C10H6Cl4O2P2 (P21): theory against experiment

Volume: calculated: r2SCAN+rVV10 13.71 Å³/atom | expt.: 14.51 Å³/atom (293 K, diffraction)